Computed values

Within r2SCAN0, VCoSi in F-43m (-2% biaxial strain in the (001) plane) (remark: doubtful: the run may have ended in a false, metastable or unconverged electronic or spin state) is found to have a calculated VBM–CBM gap of 2.1 eV.
Within SevenNet-l3i5+D3(BJ) (machine-learned potential), 2H-silver aluminum oxide is found to have a mean atomic volume of 11 Å³ per atom. In the lab, it shows a volume of 11.09 Å³/atom (diffraction).
wurtzite boron monophosphide was studied in WC, where its B_0 equals 170 GPa. When BP (cubic zinc-blende, F-43m) is measured, the bulk modulus is 179 GPa (single crystal, 300 K, single-crystal synchrotron XRD in diamond anvil cell).
Sn4ZrS2Se8 in P-3m1 (at 6 GPa) was studied in PBE+D3(BJ), where its mean atomic volume equals 22 Å³ per atom.